Simulation summary

Task: estimate the GW (G0W0 from r2SCAN) result for Mg1 O3 Zn2 [I4/mmm, tetragonal] (at 4.5 gigapascals).
Answer: calculated min. direct gap 4.886 eV
In the lab, Mg1 O3 Zn2 (alloy, P63mc) shows a band gap of 3.99 eV (film, optical transmission).